First-principles data

PtSe₄Ta [#164] / LDA (remark: doubtful: it includes the strain energy of another functional's geometry) / formation energy -0.56 eV per atom
urea (CH₄N₂O), at 1 GPa / MACE-MPA-0+D3(BJ) (machine-learned potential) / volume 9.0 Å³ per atom [measured: CH4N2O (P-421m) at ambient pressure: volume = 9.11 Å³/atom (293 K, diffraction)]
GaMg₂Y₃ [#164] / SevenNet-l3i5 (machine-learned potential) / lowest optical phonon at the zone centre (negative if imaginary) 66.77 cm⁻¹
C₁₀H₂₄N₂O₄ [#12] / rVV10 / lattice constant a 11.21 Å / lattice constant b 7.689 Å / lattice constant c 8.619 Å / density 1.157 g/cm³ / mean distance to the nearest neighbour 1.135 Å / β of the conventional cell 114.1 °
C₂H₈FN₄O₄P [#9], -2.4% uniaxial strain along [001], other dimensions held / HSE06+D3 / computed band gap 6.64 eV
Be₂CdMgS₄ [#156] / PBEsol / volume 18.6 Å³ per atom
La2Co4InGa3 [P-4m2], +0.5% uniaxial strain along [001] / MACE-MPA-0 (machine-learned potential) / volume 18.2 Å³ per atom
beta-USi2 [P6/mmm], +3% biaxial strain in the (10-10) plane / PBEsol+SOC / net magnetic moment 0.37 μB per atom
Ag₂Co₂GaSb [#187] / PBEsol / formation energy 0.10 eV per atom
NiAs-type BaO [#194], -3% biaxial strain in the (10-10) plane, other dimensions held / r2SCAN (remark: doubtful: two programs disagree under PBEsol) / hole mass (harmonic mean over directions) 0.919 m_e
NbSn₆V₂ [#21] / PET-OMat-S (machine-learned potential) / lowest optical phonon at the zone centre (negative if imaginary) 70.09 cm⁻¹
Fr9Bi2Sb [Immm], -2.25% biaxial strain in the (010) plane / PET-MAD-S 1.6 (machine-learned potential) (remark: doubtful: it relaxed to a cell whose proportions differ from the given one's by over 8%) / energy relative to the unstrained cell 4.588 meV/atom / mean in-plane stress, positive in tension -0.543 GPa